Formula, Symmetry, Case, Functional, Volume [Å³ per atom], experiment
GeSb2Se2Te2, I-4m2, -, PET-OMAD-S (machine-learned potential), 28.5, -
MoOS, P4/nmm, -, PET-OMat-S (machine-learned potential), 17.1, -
ScAlN2, C2/m, -, GGA-PBE, 10.1, -
Al, Fm-3m, +1% biaxial strain in the (001) plane, GGA-PBEsol, 16.4, unstrained Al (Fm-3m): volume 16.60 Å³/atom (diffraction)
Be, P6_3/mmc, P = 12 GPa, PET-OMAD-S (machine-learned potential), 7.2, Be (P63/mmc) at ambient pressure: volume 8.11 Å³/atom (diffraction)
WMoN2, Pmm2, +2% uniaxial strain along [100], PET-OMat-S (machine-learned potential), 10.3, -
2H-ZnS, -, -3% axial strain in the [1-100] direction, DFT-LDA, 18.4, unstrained ZnS (P63mc): volume 19.81 Å³/atom (diffraction)
ZrTiCu2, Cm, -0.5% axial strain in the [001] direction, MACE-MPA-0 (machine-learned potential), 16.1, -
La4Pd3O10, I4/mmm, -, GGA-PBEsol, 13.2, -
TiWO4, I-4m2, ε_biax = -1.5% in the (001) plane, r²SCAN, 10.7, -
O3-NaScO2, -, -, rev-vdW-DF2, 11.7, volume 11.77 Å³/atom (diffraction)
rocksalt LaSe, -, P = 6 GPa, MS2, 26.0, LaSe (Fm-3m) at ambient pressure: volume 27.65 Å³/atom (diffraction)
SnTeO4, Cmmm, P = 5 GPa, SevenNet-0 (machine-learned potential), 13.2, -
ZnIn5, R32, ε_biax = +0.5% in the (0001) plane, GGA-PBEsol, 24.2, -
ScGe2TaO6, Fm-3m, -, SevenNet-l3i5 (machine-learned potential), 12.9, -
Cd2SSe, P3m1, -, r²SCAN, 27.1, -
ZrTi2, P6/mmm, ε_biax = +1% in the (0001) plane, EAM (force field), 19.8, -
SiP, C2/m, -, DFT-LDA, 19.1, "SiP (Cmc21): volume 20.64 Å³/atom (293 K, diffraction)"
Fe4Ni, R-3m, -, GGA-PBE, 11.7, -
ZrTi2N3, P-3m1, +1.5% axial strain in the [0001] direction, PET-OMAD-S (machine-learned potential), 10.2, -
Ba2LaSbO6, R-3, ε_biax = +2% in the (0001) plane, PET-OMat-S (machine-learned potential), 17.0, -
diamond cubic Sn, -, ε_biax = -0.5% in the (001) plane, MACE-MPA-0 (machine-learned potential), 35.7, unstrained Sn (Fd-3m): volume 34.19 Å³/atom (diffraction)
LaYO3, P-3m1, ε_biax = +0.5% in the (10-10) plane, r²SCAN, 15.1, -
LiBiGe2O6, P4/mmm, at 12 GPa, r²SCAN, 10.0, -
HfSnO4, Pmn2_1, P = 20 GPa, PET-OMat-S (machine-learned potential), 11.5, -
VWN, Cm, -, PET-MAD-S 1.6 (machine-learned potential), 11.2, -
PtNi3Si4, Pm, +1.5% axial strain in the [010] direction, GGA-PBE, 13.1, -
fcc Ni, -, -, GGA-PBEsol, 10.4, volume 10.94 Å³/atom (diffraction)
BaHg2As2, I4/mmm, +2.4% uniaxial strain along [110], PET-OMAD-S (machine-learned potential), 25.9, -
D023 ZrAl3, -, -, PET-OMat-S (machine-learned potential), 17.5, volume 17.28 Å³/atom (diffraction)
Sr2BiNbO6, Pmm2, -, MACE-MPA-0 (machine-learned potential), 17.5, -
SiPt, I-4m2, -, GGA-PBE, 15.9, SiPt (Pnma): volume 14.79 Å³/atom (diffraction)